compound & symmetry & case & observed & theory & remark & result \\
\hline
cubic ordered CaZr$_{0.5}$Ti$_{0.5}$O$_3$ & Fm$\bar{3}$m, #225 & - & - & PET-MAD-S 1.6 (machine-learned potential) & - & atomic volume 12.6 A^3/atom \\
cubic GeTiO$_3$ & Pm$\bar{3}$m, #221 & - & - & GW (G0W0@PBE) & - & calculated band gap E$_g$ 3.13 eV \\
orthorhombic NbPb$_2$ScO$_6$ & Pmm2, #25 & +1.6% uniaxial deformation along [010] & - & TPSS & doubtful & reciprocal of the direction-averaged inverse hole effective mass 0.540 m_e \\
trigonal ordered Sn$_{0.25}$Ge$_{0.625}$Si$_{0.125}$ & P3m1, #156 & -1.6% equibiaxial strain in (0001) & - & PBEsol & - & atomic volume 24.7 A^3/atom \\
cubic perovskite TiPbO$_3$ & - & - & TiPbO3 (P4mm): volume 12.63 Å³/atom (diffraction) & TPSS & - & atomic volume 12.2 A^3/atom \\
tetragonal ordered Cs$_{0.5}$K$_{0.5}$Br$_{0.5}$I$_{0.5}$ & P4mm, #99 & -1% equibiaxial strain in (100) & - & PET-OMAD-S (machine-learned potential) & - & strain energy E$_s$ 0.512 meV per atom; average of the two in-plane principal stresses (tension taken as positive) -0.167 GPa \\
trigonal ZnCdAsCl & P3m1, #156 & - & - & PBE+D3(BJ) & - & atomic volume 25.7 A^3/atom \\
orthorhombic NbTiSi$_4$ & F222, #22 & - & - & SevenNet-l3i5 (machine-learned potential) & - & atomic volume 14.5 A^3/atom \\
rhombohedral GeVN$_2$ & R$\bar{3}$m, #166 & - & - & PET-OMat-S (machine-learned potential) & - & isotropic shear modulus μ (Hill approximation) 106.2 GPa; Hill Young's modulus E$_H$ 245.6 GPa; elastic tensor component C$_{11}$ 296.7 GPa; elastic tensor component C$_{12}$ 46.14 GPa; elastic tensor component C$_{13}$ 39.42 GPa; elastic tensor component C$_{33}$ 234.5 GPa \\
orthorhombic MoNb & Cmmm, #65 & - & - & r²SCAN & - & atomic volume 16.7 A^3/atom \\
cubic Co$_2$Zr & Fd$\bar{3}$m, #227 & - & volume 13.89 Å³/atom (diffraction) & PBEsol & - & atomic volume 13.1 A^3/atom \\
CaSe2 & I4/mmm & +2% uniaxial strain along [001] & - & PBE+D3(BJ) & - & unit cell dimension a 3.903 angstrom; cell length c 10.10 angstrom; ρ 4.275 g/cm^3; average nearest-neighbor distance 2.648 angstrom; shortest center-to-vertex distance in the Se coordination polyhedron 2.462 angstrom; longest Se–neighbour distance in the first coordination sphere 2.462 angstrom \\